Computed values

r2SCAN+rVV10 run on ordered Hg0.5Cd0.5Te0.5Se0.5 (I2_12_12_1, no. 24) finished: net magnetic moment = 0.00 μB per atom
r2SCAN+rVV10 run on Nd4GaTe3 (P2/c) finished: volume = 31.2 Å³ per atom
PBEsol+DMFT at 600 K with no U on the anions, paramagnetic, at long wavelengths run on pseudobrookite TiFe2O5 finished: long-wave refractive index by DMFT = 2.13 [observed: refractive index = 2.39 (pseudobrookite, at 589 nm)]
r²SCAN run on Ga7Cu2Rh (P4/mnc, no. 128) finished: width of the hyperbolic range of photon energy = 0.00 eV, chroma C* = 2, lightness L* = 85, redness a* = -1, yellowness b* = -2, least plasma energy over polarisations = 3.24 eV
r²SCAN run on Gd5Bi3 (P63/mcm) finished: volume = 30.2 Å³ per atom
HSE06, of the electrons alone, at long wavelengths run on Mg2Ge3O8 (C2/m) finished: birefringence = 0.138, refractive index = 1.784
r²SCAN run on CrBiO4 (I4_1/amd, no. 141) finished: density = 6.37 g/cm³, cohesive energy = 4.53 eV/atom
HSE06 run on CdZn4Se4S (Imm2) finished: calculated least direct gap = 2.36 eV, calculated band gap with spin-orbit coupling = 2.24 eV
MS2 run on D019 MgCd3 (P63/mmc) finished: net magnetic moment = 0.00 μB per atom
Boltzmann equation in r2SCAN+U run on NiZnGeO4 (P4_122, no. 91) finished: share of the lattice thermal conductivity that is tunnelling between modes at 300 K by the Boltzmann equation in r2SCAN+U = 2.50 %, mean width of the phonons, as a share of their frequency, in r2SCAN+U at 300 K = 1.1 %
r²SCAN run on Ga3K (I-4m2, no. 119) finished: volume = 23.8 Å³ per atom [observed: volume = 24.30 Å³/atom (diffraction)]
PBEsol run on HfPdCuIn (F-43m), wavelength: 555, thickness: 200 finished: yellowness b* = 5, chroma C* = 8, share of sunlight that a flat surface absorbs = 48 %, transmittance of daylight through a film 200 nm thick = 0.00 %, width of the hyperbolic range of photon energy = 0.00 eV, contrast of the reflectance between polarisations at 555 nm = 0 points
r2SCANh run on Nb2Sr6O11 (P1, no. 1) finished: static dielectric constant = 15.8
r²SCAN run on NbTa4Ge3 (I4/mcm, no. 140) finished: bulk modulus = 210 GPa
strained cells' stresses (r2SCAN+rVV10) run on YSc3S6 (P21/m) finished: longitudinal modulus, as AMSET was given it = 145 GPa
r²SCAN run on reidite (ZrSiO4) finished: net magnetic moment = 0.00 μB per atom
r²SCAN run on ZrBa4O6 (R-3c, no. 167) finished: lattice thermal conductivity along a at 300 K by the Boltzmann equation in r2SCAN = 1.76 W/(m K), lattice thermal conductivity along b at 300 K by the Boltzmann equation in r2SCAN = 1.76 W/(m K), lattice thermal conductivity along c at 300 K by the Boltzmann equation in r2SCAN = 2.69 W/(m K), free path beyond which half of the heat is carried at 300 K by the Boltzmann equation in r2SCAN = 12.2 nm, mean lattice thermal conductivity with one isotope of each element at 300 K by the Boltzmann equation in r2SCAN = 2.07 W/(m K), share of the heat-carrying phonons' scattering that is by four-phonon collisions at 300 K by the Boltzmann equation in r2SCAN = 10.0 %
Meep, on r2SCAN with the gap of HSE06 run on ordered Hf0.875Ti0.125O2 (P1, no. 1) finished: wire-grid extinction ratio at 193 nm = 9.6 dB, wire-grid transmittance at 193 nm = 44 %
r2SCAN+rVV10 run on AuPO4 (C2/c, no. 15) finished: largest acousto-optic figure of merit for longitudinal sound = 34.36 10⁻¹⁵ s³/kg, largest Brillouin figure n⁷p²/ρv = 423 10⁻⁹ m² s/kg, change of the mean refractive index with pressure = 21.75 10⁻³ per GPa
r2SCAN+rVV10 run on Hg2MgS3 (Imm2, no. 44) finished: shear modulus = 15 GPa, Young's modulus = 42 GPa
r2SCAN+rVV10 run on YSe5 (Cmcm, no. 63), (041) surface finished: surface energy = 0.21 J/m²
r²SCAN run on SnCdGeAsP (P1, no. 1), (001) surface finished: surface energy = 0.75 J/m²
r²SCAN run on CdAg2SiTeS3 (Cm, no. 8) finished: formation energy = -0.46 eV per atom
r2SCAN+U run on CaMn(CO3)2 (R-3) finished: volume = 11.2 Å³ per atom